DFT results

formula & symmetry & case & theory & remark & result & experiment \\
\hline
3R-WS2 & R3m & +1% uniaxial strain along [11-20] & r²SCAN+D3(BJ) & doubtful: two programs disagree under rev-vdW-DF2 & lattice thermal conductivity along the c axis at 300 K 3.501 W/(m K) & unstrained WS2 (P63/mmc): thermal conductivity 2.9 W/(m K) (along c, 295 K, frequency-domain thermoreflectance) \\
AgCuZnSiSe$_{4}$ & I$\bar{4}$ & +1% equibiaxial strain in (100) & hybrid DFT (HSE06) & - & calculated band gap 1.4 eV & - \\
TaTi$_{2}$C$_{2}$N & P3m1 & - & MACE-MPA-0 (machine-learned potential) & - & elastic constant C44 192.4 GPa; Poisson's ratio (Hill average) 0.236; longitudinal speed of sound in a polycrystal 7.934 km/s; transverse speed of sound in a polycrystal 4.666 km/s; elastic Debye temperature 706.7 K & - \\
Pd$_{5}$Sn & C2/m & ε$_{biax}$ = +3% in the (010) plane, all other strains zero & OFR2 & - & calculated band gap 0.0 eV & - \\
In$_{2}$BAlSb$_{4}$ & Pm & - & DFT (r2SCAN) & - & density 5.359 g/cm³; mean distance to the nearest neighbour 2.531 Å; lattice constant a 7.538 Å; lattice constant b 4.329 Å; lattice constant c 7.604 Å; β of the conventional cell 109.6 ° & - \\
ordered Cd$_{0.5}$Zn$_{0.5}$S & Pmc2$_{1}$ & - & DFT (LDA) & - & volume 21 Å³ per atom & - \\
Al$_{6}$Ge$_{5}$ & R$\bar{3}$c & - & GW (G0W0 from r²SCAN) & - & calculated band gap 0.8 eV & - \\
chalcopyrite CdGeAs$_{2}$ & I$\bar{4}$2d & - & revM11 & - & calculated smallest direct gap 4.007 eV & band gap 0.53 eV \\